First-principles data

| compound | space group | method | remark | formation energy from the elements [eV atom⁻¹] | experimental value |
|---|---|---|---|---|---|
| PbPo | #216 | r2SCAN | - | -0.14 | - |
| ordered Ga0.25Al0.75 | #65 | PBEsol+D3(BJ) | - | 0.00 | - |
| Ag3AuSe2 | #155 | PBEsol | - | 0.03 | Ag3AuSe2 (I4132): formation enthalpy = -77 kJ/mol (at 298 K, by galvanic cell measurements) |
| V2TaC2 | #15 | HSE06 | - | -0.65 | - |
| Pb5ZnS6 | P-3m1 | HSE06 | - | -0.54 | - |
| YCoBN | #129 | LDA | - | -1.35 | - |
| Ru6GeSi2 | #189 | HSE06 | - | -0.32 | - |
| Sb2Se2Te | #166 | r2SCAN+SOC | doubtful: it includes the strain energy of another functional's geometry | -0.17 | - |
| ZrTa2VSi2 | #8 | MACE-MPA-0 (machine-learned potential) | - | -0.50 | - |
| HfSn2O6 | #162 | LDA | - | -2.63 | - |
| SrRu3Ga2 | #191 | PET-OMat-S (machine-learned potential) | - | -0.09 | - |
| RuPt2Au | P4/mmm | LDA | doubtful: it includes the strain energy of another functional's geometry | 0.05 | - |
| NaCaBN2 | #119 | PET-OMAD-S (machine-learned potential) | - | -0.92 | - |
| rammelsbergite (NiAs2) | Pnnm | WC | doubtful: it includes the strain energy of another functional's geometry | -0.30 | - |
| ordered W0.8Mo0.2 | #12 | HSE06 | doubtful: it includes the strain energy of another functional's geometry | 0.01 | - |
| SrLa2TiO6 | #12 | HSE06 | - | -3.29 | - |
| TaNi2Al3 | #123 | vdW-DF | - | -0.50 | - |
| CdZn3SeTe3 | #38 | r2SCAN | - | -0.57 | - |
| MoWIrNi | #69 | PBEsol | - | -0.14 | - |
| Mg2Pb4S3Se3 | #8 | HSE06 | - | -0.83 | - |
| Al2SiSe | #122 | r2SCAN | - | -0.37 | - |
| Ti3S4Te2 | #164 | r2SCAN+rVV10 | - | -1.35 | - |
| Pb5C4Ge | I-4 | optB88-vdW | doubtful: it includes the strain energy of another functional's geometry | 1.25 | - |
| ScHfS | P4/nmm | r2SCAN | - | -1.33 | - |